Computed values

PET-OMat-S (machine-learned potential) run on YSc4GaN6 in Cm finished: mean atomic volume = 11.9 Å^3/atom
DFT-LDA run on Sc2CuSiN4 in P-6m2 finished: D(E) averaged from about 0.2 eV below to about 0.2 eV above EF = 0.480 states/eV per atom
vdW-DF-cx run on WMn in Cmmm, [100], [001] shear strain component = +1.12% finished: net spin moment = 0.62 μ_B/atom
DFT (PBE) run on In3AlO6 in R3, -1.2% biaxial strain in the (10-10) plane finished: mean atomic volume = 11.8 Å^3/atom
DFT (PBE) run on Cs2AgGaCl6 in P-3m1, +2.4% [0001] uniaxial strain finished: average electron effective mass = 0.73 m₀
DFT (PBEsol) run on Ba3HfTi2O9 in P4/mmm, [100], [001] shear strain component = +6.75% finished: ΔE vs. the undeformed cell = 21.58 meV/atom, shearing stress (τ) = 7.761 GPa
MACE-MPA-0 (machine-learned potential) run on SnSi3O8 in C2, under biaxial strain of -1.2% in the (001) plane finished: direction-averaged in-plane stress σip (positive for tension) = -0.389 GPa
DFT (PBE) run on TaNb2VN4 in R3m, at a pressure of 1.5 GPa finished: volumetric strain = -0.504 %
PW91 run on niobium stannide in Pm-3m, under biaxial strain of -1.5% in the (111) plane finished: D(E) averaged from about 0.2 eV below to about 0.2 eV above EF = 1.010 states/eV per atom, ⟨vF⟩ = 3.012 10⁵ m/s, ΔE vs. the undeformed cell = 7.671 meV/atom, direction-averaged in-plane stress σip (positive for tension) = -4.747 GPa
DFT (PBE) run on CsHfF3 in Pm-3m finished: mean atomic volume = 17.9 Å^3/atom
PET-OMat-S (machine-learned potential) run on PdNi4Si10 in Immm finished: VRH shear modulus G = 32.51 GPa, aggregate Young's modulus Y (VRH) = 90.71 GPa, Poisson's ratio (Voigt–Reuss–Hill average) = 0.395, polycrystalline longitudinal elastic wave velocity vl = 6.151 km/s, transverse elastic wave velocity in the polycrystal = 2.562 km/s, elastic Debye temperature θD = 358.9 K
DFT (PBEsol) run on Mn3Al in I4/mmm, under biaxial strain of +2% in the (001) plane finished: mean atomic volume = 12.0 Å^3/atom
r2SCAN meta-GGA run on magnesia finished: E_f = -2.97 eV/atom [measured: formation enthalpy -601.7 kJ/mol (298 K, Kubaschewski thermochemical tables)]
DFT (PBE) run on CoFe in Imma, started as C2/m finished: mean atomic volume = 11.5 Å^3/atom [measured: CoFe (Pm-3m): volume 11.66 Å³/atom (diffraction)]
DFT (PBEsol) run on Sc4InN5 in R-3m, under biaxial strain of -3% in the (0001) plane finished: mean atomic volume = 10.9 Å^3/atom
WC run on alpha-MnS in Fm-3m (remark: not the ground state) finished: mean atomic volume = 15.4 Å^3/atom [measured: volume 17.82 Å³/atom (diffraction)]
DFT (PBE) run on dicobalt phosphide in Fm-3m, fixed Rh2P cell finished: average nearest-neighbor distance ⟨dNN⟩ = 2.400 Å, mean distance between the cobalt site and the 4 closest atoms = 2.400 Å
GFN1-xTB (tight binding) run on SnSiGe2 in R3m, (0001)-plane biaxial strain: +3%, cell clamped out of plane finished: ΔE vs. the undeformed cell = 19.22 meV/atom, direction-averaged in-plane stress σip (positive for tension) = 3.666 GPa
DFT (PBE) run on PtNiGe in I-4m2, under biaxial strain of -1.5% in the (001) plane finished: a-axis length = 3.811 Å, unit-cell parameter c = 6.353 Å, density = 11.75 g/cm3, average nearest-neighbor distance ⟨dNN⟩ = 2.480 Å, minimum first-shell distance around Ge = 2.480 Å, largest Ge–ligand distance in the first coordination shell = 2.480 Å
SevenNet-l3i5 (machine-learned potential) run on In2BiSe4 in P4/nnc finished: compression modulus = 16 GPa
PET-OMAD-S (machine-learned potential) run on Ge3SiO8 in P2, under biaxial strain of -0.75% in the (100) plane finished: mean atomic volume = 8.8 Å^3/atom
SCAN run on potassium fluoride in Fm-3m finished: calculated direct band gap = 6.940 eV [measured: band gap 10.7 eV (rocksalt)]
r2SCAN meta-GGA run on Sn2CSi5 in Cmm2, -0.75% [010] uniaxial strain finished: a-axis length = 7.619 Å, lattice parameter b = 7.705 Å, unit-cell parameter c = 5.530 Å, density = 3.988 g/cm3, average nearest-neighbor distance ⟨dNN⟩ = 2.211 Å, minimum first-shell distance around Sn = 2.294 Å
DFT (PBEsol) run on rocksalt sodium hydride finished: ⟨ε∞⟩ = 3.251, directionally averaged long-wavelength refractive index = 1.803, ne − no = 0.000 [measured: refractive index 1.47 (at 589 nm, 298 K)]